Computed values

According to PBE, a sheet of FeS has a WF of 4.84 eV.
According to PBEsol, tetragonal Al₂AgCo (110) (#99) (6.8 Å thick layer) has a WF of 4.62 eV.
At the PBE level, tetragonal TiZrN₂ (110) (#123) (8.9 Å thick layer) shows a WF of 2.29 eV.
According to PBE+D3(BJ), a two-dimensional crystal of orthorhombic WTaSe₄ (#59) (1L) has a WF of 5.28 eV.
According to r²SCAN, an arsenic dopant on a tellurium site (site 2 of 5) in a sheet of Mo₄S₃Te₅ (20% As doping) (remark: doubtful) has a WF of 5.09 eV.
At the LDA level, rutile-type CrO₂ (100) (4.4 Å thick layer) shows a WF of 6.03 eV.
In the lab, SnSe (Pnma) shows a work function of 3.9 eV. At the PBE level, rock-salt SnSe (110) (#225) (6.4 Å thick layer) shows a WF of 3.89 eV.
According to LDA, cubic Cd₃Pd (111) (#221) (9.6 Å thick layer) has a WF of 4.74 eV.
According to AM05, tetragonal PtBaSi₃ (100) (#107) (4.4 Å thick layer) has a WF of 3.19 eV.
When the (111) surface of Au (Fm-3m) is measured, the work function is 5.31 eV (fcc, (111) face). At the PBE level, fcc Au (111) (7.2 Å thick layer) shows a WF of 5.18 eV.
At the PBE level, orthorhombic MoW₂GeSi₅ (010) (#42) (20.4 Å thick layer) shows a WF of 4.32 eV.
According to PBE, the (100) surface of TaMo (Cmmm) (4.9 Å film) has a WF of 3.75 eV.
According to PBE, a film, in (100) orientation, of Sr₄As₂O (thickness ≈ 7 Å, indices referred to the ordered cell) has a WF of 2.93 eV.
According to PBEsol, L10 FeNi (110) (10.7 Å thick layer) has a WF of 4.38 eV.
As measured, the (110) surface of Ta (Im-3m) has a work function of 4.8 eV (bcc, (110) face). According to PBEsol, body-centered cubic Ta (110) (9.3 Å thick layer) has a WF of 4.87 eV.
According to r²SCAN, the (10-10) surface of Mo3CP2 (R32) (9.4 Å film) has a WF of 4.38 eV.
According to r²SCAN, monoclinic Pt₄GeSi (010) (#12) (6.0 Å thick layer) has a WF of 5.02 eV.
At the PBE level, Heusler SnMnNi₂ (110) (4.3 Å thick layer) shows a WF of 4.31 eV.
At the PBE+D3(BJ) level, a two-dimensional crystal of trigonal VS₂ (#164) (thickness of 4 layers) shows a WF of 5.52 eV.
According to PBEsol, tetragonal AlCu₂Ag₂ (110) (#107) (4.2 Å thick layer) has a WF of 4.61 eV.
At the PBE+D3(BJ) level, a two-dimensional crystal of rhombohedral NbSTe (#160) (thickness of 2 layers) (remark: doubtful) shows a WF of 5.20 eV.
According to PBE, the (11-20) surface of AuAg3 (R-3m) (8.8 Å film) has a WF of 4.38 eV.
According to r²SCAN, rhombohedral Si₂CGe (11-20) (#160) (8.8 Å thick layer) has a WF of 4.82 eV.
At the LDA level, the (11-20) surface of AuCuSn2 (P-3m1) (8.5 Å film) shows a WF of 4.76 eV.